DFT results

Compound; Space group; Case; Method; Remark; Incompressibility [GPa]; measured
Hf5Ga2Ge3; R-3m; -; MACE-MPA-0 (machine-learned potential); -; 93; -
Ag2SiSe3; Cc; -; PET-OMat-S+D3(BJ) (machine-learned potential); -; 40; -
MgZr3Ir2NiIn2; Amm2; -; SevenNet-0 (machine-learned potential); doubtful: it relaxed to a cell whose proportions differ from the given one's by over 8%; 117; -
epsilon-CoSi; -; -; r²SCAN; -; 246; bulk modulus = 207 GPa
LuTaS4; P2/m; using the ScTaS4 cell parameters; r2SCAN+D3(BJ); -; 47; -
TiMoGe2Si2; F222; -; r²SCAN; -; 154; -
Fe2NiPt; P4/mmm; -; r²SCAN; -; 198; -
Mg2Zn3S2Se3; Imm2; -; r²SCAN; -; 63; -
In3CuAl3Ge2; P-62m; -; r²SCAN; -; 69; -
HfRuFeGe; F-43m; -; MACE-MPA-0 (machine-learned potential); -; 217; -
Sr2RuZnO6; I4/m; -; HISS; -; 157; -
Ba2BiH; P4/nmm; -; vdW-DF3-opt2; -; 31; -
Lu2CN2O2; P63/mmc; using the In2CN2O2 cell parameters; r²SCAN; -; 172; -
ZrTi6C2N5; Cm; -; PET-OMat-S (machine-learned potential); -; 251; -
CuHSe; Ama2; -; PET-OMAD-S (machine-learned potential); -; 47; -
C7H8N4Te; P21; -; MACE-MPA-0+D3(BJ) (machine-learned potential); -; 18; -